{"compound": "Ge", "method": "GFN1-xTB (tight binding)", "N(E) within ~0.4 eV of EF [states/eV per atom]": 0.063}
{"compound": "Hg4Se2TeS", "space_group": "P3m1", "system": "superlattice with a 1 + 1 repeat", "method": "GGA-PBE", "mass per unit volume [g/cm³]": 7.417, "average distance from each atom to its closest neighbor [angstrom]": 2.694, "lattice parameter a [angstrom]": 4.454, "unit-cell parameter c [angstrom]": 14.59, "average distance between Te and its 4 nearest neighbours [angstrom]": 2.833, "average distance between S and its 4 nearest neighbours [angstrom]": 2.657}
{"compound": "LaYCF", "space_group": "R3m", "system": "1 + 1 superlattice", "method": "PET-MAD-S 1.6 (machine-learned potential)", "Voigt–Reuss–Hill shear modulus [GPa]": 50.86, "isotropic Young's modulus in the Voigt–Reuss–Hill (VRH) scheme [GPa]": 124.0, "max. Γ phonon freq. (computed cell) [cm^-1]": 424.3}
{"compound": "Cs2CdPbBr6", "space_group": "P4/mmm", "system": "1 + 1 superlattice", "method": "r2SCAN meta-GGA", "volume per atom [Å³/atom]": 38.2}
{"compound": "MoFe", "space_group": "Pm-3m", "system": "superlattice with a 1 + 1 repeat", "method": "GGA-PBE", "mass per unit volume [g/cm³]": 9.269, "average distance from each atom to its closest neighbor [angstrom]": 2.604, "lattice parameter a [angstrom]": 3.007, "average distance between Mo and its 8 nearest neighbours [angstrom]": 2.604, "average distance between Fe and its 8 nearest neighbours [angstrom]": 2.604, "experimental value": "MoFe (P42/mnm): density = 9 g/cm³"}
{"compound": "CuZnMg2O4", "space_group": "P-6m2", "system": "superlattice with a 1 + 1 repeat", "method": "SevenNet-0 (machine-learned potential)", "Voigt–Reuss–Hill shear modulus [GPa]": 33.08, "isotropic Young's modulus in the Voigt–Reuss–Hill (VRH) scheme [GPa]": 91.59, "C11 [GPa]": 153.6, "C12 [GPa]": 130.4, "C13 [GPa]": 101.1, "C33 [GPa]": 218.8}
{"compound": "vacancy-ordered double perovskite Cs2SnCl6", "space_group": "Fm-3m", "method": "PET-OMat-S (machine-learned potential)", "volume per atom [Å³/atom]": 34.6, "experimental value": "volume = 30.97 Å³/atom (diffraction)"}
{"compound": "SnSe2", "system": "2D sheet, bilayer, parallel stacking, Se over Se", "method": "DFT-LDA", "computed lowest direct band-gap energy E_dir [eV]": 0.971}
{"compound": "ZrCl", "system": "sheet, two layers, parallel, Cl over Zr", "method": "PBE+D3(BJ)", "E_vac − EF [eV]": 3.84}
{"compound": "N-phase NbNaO3", "method": "GGA-PBE", "volume per atom [Å³/atom]": 12.3, "experimental value": "volume = 11.93 Å³/atom (84 K, diffraction)"}
{"compound": "Zn2AsBr", "system": "sheet", "method": "DFT-LDA", "ΔEf [eV per atom]": -0.35}
{"compound": "BiNa2SbS3Te", "space_group": "Cm", "system": "superlattice with a 3 + 3 repeat", "method": "PET-OMat-S (machine-learned potential)", "volume per atom [Å³/atom]": 26.4}
{"compound": "Ta2TiWC2N2", "space_group": "P3m1", "system": "1 + 1 superlattice", "method": "PET-OMat-S (machine-learned potential)", "ΔEf [eV per atom]": -0.59}
{"compound": "In2NaSr", "space_group": "Fm-3m", "method": "r2SCAN meta-GGA", "lattice parameter a [angstrom]": 7.809, "mass per unit volume [g/cm³]": 4.745, "average distance from each atom to its closest neighbor [angstrom]": 3.381, "average distance between In and its 8 nearest neighbours [angstrom]": 3.381}
{"compound": "PtPdTi2GeSi", "space_group": "P-4m2", "system": "superlattice with a 2 + 2 repeat", "method": "DFT-LDA", "ΔEf [eV per atom]": -0.81}
{"compound": "SnTiSrBaO6", "space_group": "P4/mmm", "system": "superlattice with a 2 + 2 repeat", "method": "GGA-PBEsol", "ΔEf [eV per atom]": -2.75}